Simulation summary

[MACE-MPA-0 (machine-learned potential)] monoclinic ordered Ta₀.₂₅Nb₀.₇₅N in Pm: volume per atom = 12.8 Å^3/atom
[SevenNet-0 (machine-learned potential)] rhombohedral Rb₂PbSeSO₆ in R3̄m: elastic stiffness constant C44 = 6.54 GPa, Poisson's ratio ν_H in the Hill approximation = 0.343, polycrystalline longitudinal sound velocity = 2.930 km s⁻¹, polycrystalline transverse sound velocity = 1.434 km s⁻¹, elastic Debye temperature θ_D = 179.1 K
[PBEsol] TiS in P-6m2, +1% uniaxial strain along [0001]: average electron speed at the Fermi level = 2.301 10⁵ m/s, total energy per atom referenced to zero strain = 1.232 meV per atom, σ (uniaxial, tension positive) = 2.861 GPa
[PBE+D3(BJ)] trigonal TaMoS₂Se₂ in P3m1, -4.5% biaxial strain in the (0001) plane, other dimensions held: density of electronic states g(E) within roughly 0.2 eV on either side of the Fermi level = 0.496 states/eV per atom, total energy per atom referenced to zero strain = 65.86 meV per atom, mean in-plane normal stress in the tension-positive convention = -12.96 GPa
[PBE+D3(BJ)] monoclinic HfPtS₂Se₂ in Pm: bulk modulus B = 42 GPa
[PBE] NiCO3 in R-3c: minimum optical phonon frequency ω_min at the Γ point (imaginary modes negative) = 208.9 cm⁻¹
[PBE] MoReS4, sheet: work function φ = 4.47 eV
[rigid-ion Morse (force field)] rhombohedral ordered MgGe₀.₅Si₀.₅O₃ in R3: volume per atom = 9.6 Å^3/atom
[MACE-MPA-0 (machine-learned potential)] monoclinic H₂CdGeO₄ in Pm, +1% biaxial strain in the (001) plane: volume per atom = 9.6 Å^3/atom
[GFN1-xTB (tight binding)] tetragonal ordered Ga₀.₇₅Al₀.₂₅As in P4̄m2: volume per atom = 23.4 Å^3/atom
[revPBE] ferroelectric LiNbO₃ in R3c: calculated band gap = 3.60 eV [expt.: optical gap 3.83 eV (optical absorption)]
[SCAN] Ni2AsCl in P4mm: density of electronic states g(E) within roughly 0.2 eV on either side of the Fermi level = 0.704 states/eV per atom, average electron speed at the Fermi level = 2.589 10⁵ m/s
[r²SCAN] monoclinic HfTi₂VO₈ in Pm, +0.8% uniaxial strain along [100]: volume per atom = 10.8 Å^3/atom
[PBE] tetragonal ordered ZnS₀.₅Se₀.₅ in P4̄m2, +1% biaxial strain in the (001) plane: average electron effective mass = 0.13 m_e
[PBEsol] MgCoO2 in P4/mmm: formation enthalpy = -1.50 eV per atom
[PBE] tetragonal HfSe₂ in P4₂/nmc: volume per atom = 23.8 Å^3/atom
[WC] rhombohedral MgInAlO₄ in R3m, +0.8% biaxial strain in the (0001) plane: calculated band gap = 2.49 eV
[PBE] Ga2MoO6 in P42/mnm: elastic Debye temperature θ_D = 595.7 K
[PBEsol] monoclinic Si₂GeO₆ in C2, +1.2% biaxial strain in the (001) plane: volume per atom = 13.3 Å^3/atom
[LDA+SOC] GaBAs2 in P3m1, on the lattice of GaBP2: density of electronic states g(E) within roughly 0.2 eV on either side of the Fermi level = 0.098 states/eV per atom
[LDA] rhombohedral ordered Sn₀.₂Si₀.₈C in R3m, -1.2% biaxial strain in the (10-10) plane: total energy per atom referenced to zero strain = 5.188 meV per atom, mean in-plane normal stress in the tension-positive convention = -6.187 GPa
[PBE] rhombohedral InAlO₃ in R32, R32 order with 75% unlike pairs: a-axis lattice constant = 5.238 Å, c lattice constant = 13.76 Å, D_calc = 5.784 g/cm³, mean NN distance = 1.991 Å
[r²SCAN] tetragonal AgO in P4₂/mmc, +1.6% biaxial strain in the (001) plane (remark: without LO-TO splitting): ω_max(Γ) = 461 cm⁻¹
[PBEsol] monoclinic Lu₂Pb₂O₇ in C2/m: polycrystalline shear modulus in the Voigt-Reuss-Hill approximation = 23.76 GPa, VRH Young's modulus = 65.88 GPa, Poisson's ratio ν_H in the Hill approximation = 0.387, polycrystalline longitudinal sound velocity = 4.010 km s⁻¹, polycrystalline transverse sound velocity = 1.724 km s⁻¹